Simulation summary

At the LDA level, orthorhombic InGaAlP₃ (Imm2) shows a formation energy per atom of -0.41 eV/atom.
According to PBE, tetragonal MgLaLuO₄ (I4mm) (remark: doubtful: it includes the strain energy of another functional's geometry) has a formation energy per atom of -2.95 eV/atom.
According to PBEsol, tetragonal Sr₂HfNbO₆ (P4/mmm) has a formation energy per atom of -3.20 eV/atom.
According to SevenNet-0 (machine-learned potential), monoclinic Ca₃ZnCu₂O₆ (P2/m) has a formation energy per atom of -1.89 eV/atom.
According to LDA, anti-CdI2-type Ti2O (P-3m1) has a formation energy per atom of -2.12 eV/atom.
According to PBE+D3(BJ), W3ReS8 (P-6m2) has a formation energy per atom of -0.82 eV/atom.
At the MACE-MPA-0 (machine-learned potential) level, tetragonal RbCuMnN₂ (P-4m2) shows a formation energy per atom of 0.02 eV/atom.
As measured, CuSbSe2 (Pnma) has a formation enthalpy of -98.4 kJ/mol (at 298 K, by electromotive force measurements). At the PBE+D3(BJ) level, monoclinic CuSbSe₂ (P2₁/m) shows a formation energy per atom of -0.13 eV/atom.
In the lab, MoO3 (molybdite, Pnma) shows a formation enthalpy of -745.2 kJ/mol (298 K). According to PBEsol, orthorhombic MoO₃ (Cmcm) (remark: doubtful: it includes the strain energy of another functional's geometry) has a formation energy per atom of -1.91 eV/atom.
In experiments on CrSb (P63/mmc), the formation enthalpy is -0.031 eV per atom (give or take 0.028, at 298 K, by direct synthesis calorimetry). According to PBEsol, NiAs-type CrSb (P6₃/mmc) (spins ferromagnetic) (remark: doubtful: it includes the strain energy of another functional's geometry) has a formation energy per atom of 0.16 eV/atom.
At the PET-OMat-S (machine-learned potential) level, monoclinic MgScGaSnN₄ (Pm) shows a formation energy per atom of -0.70 eV/atom.
At the LDA level, Fe3NiO4 (Pmmm) (remark: doubtful: it includes the strain energy of another functional's geometry) shows a formation energy per atom of -1.04 eV/atom.
According to PBEsol, rhombohedral TiW (R-3m) has a formation energy per atom of 0.27 eV/atom.
According to PBE, Ru2GeO (P-6m2) (remark: doubtful: it includes the strain energy of another functional's geometry) has a formation energy per atom of 0.08 eV/atom.
At the r²SCAN+D3(BJ) level, orthorhombic Ga₃PAs₂ (Pmn2₁) (remark: doubtful: it includes the strain energy of another functional's geometry) shows a formation energy per atom of -0.46 eV/atom.
According to r2SCAN, orthorhombic ScPb₂BiO₆ (Amm2) has a formation energy per atom of -1.78 eV/atom.
At the PET-MAD-S 1.6 (machine-learned potential) level, tetragonal Li₂Mg₂CS (P4mm) shows a formation energy per atom of -0.43 eV/atom.
At the PET-OMat-S (machine-learned potential) level, cubic Na₃AsS₄ (I-43m) shows a formation energy per atom of -0.76 eV/atom.
According to LDA, trigonal In₂GaPAs₂ (P3m1) (remark: doubtful: it includes the strain energy of another functional's geometry) has a formation energy per atom of -0.19 eV/atom.
At the PET-OMat-S (machine-learned potential) level, cubic Ti₂C (Fd-3m) shows a formation energy per atom of -0.67 eV/atom.
At the PBEsol level, rhombohedral CoNi₂Cu₂ (R-3m) shows a formation energy per atom of 0.01 eV/atom.
According to LDA, cubic AgCu₂Al (F-43m) has a formation energy per atom of -0.09 eV/atom.
According to PET-OMat-S (machine-learned potential), trigonal ZnGeN₂ (P3m1) has a formation energy per atom of -0.07 eV/atom.
According to LDA, trigonal ScGeBi₃Se₇ (P3m1) (remark: doubtful: it includes the strain energy of another functional's geometry) has a formation energy per atom of -0.59 eV/atom.